First-principles data

antifluorite diberyllium boride | PBE | volume 8 Å³ per atom; vs measured: volume = 8.49 Å³/atom (diffraction)
pyrite-type nickel diarsenide | r2SCAN | average DOS within approximately ±0.4 eV of the Fermi level 0.227 states/eV per atom | Hill-averaged shear modulus GH 74.76 GPa | Hill-averaged Young's modulus 187.4 GPa | elastic constant C11 279.4 GPa | elastic constant C12 50.11 GPa | elastic constant C44 55.78 GPa
InGaAs2 [Cm], (010) surface, 6.3 Å film | LDA | ionization energy 5.1 eV
BiSbSeTe₂ [C2/m] | PBE+D3(BJ) | avg. interlayer spacing 9.861 Å
CsHg₂ [Fd3̄m], neutral interstitial Hg, 24-atom cell | revTPSS (remark: doubtful) | average DOS within approximately ±0.4 eV of the Fermi level 0.655 states/eV per atom
ScGaMgO₄ [R3m] | PBE | a 3.333 Å | c lattice constant 25.33 Å | volumetric mass density 4.149 g cm⁻³ | mean nearest-neighbor separation 1.991 Å | minimum interatomic distance 1.925 Å
ZnO [P42/mnm], (100) surface, 11.2 Å film | HSE06@PBE | ionization energy 7.2 eV; vs measured: ZnO (P63mc): ionisation energy = 7.92 eV
Th₂Sn₃Bi₃ [R3̄m], Al at the Sn position, 1 in 12 | r2SCAN | average DOS within approximately ±0.4 eV of the Fermi level 0.547 states/eV per atom